tungsten disulfide (space group P63/mmc, No. 194), two-dimensional (2D) nanosheet, 1 layer thick | DFT-LDA | E_vac − E_CBM 3.89 eV [experimental value: WS2 (R3m): electron affinity = 3.62 eV (film, 1 layer, inverse photoemission with UPS)]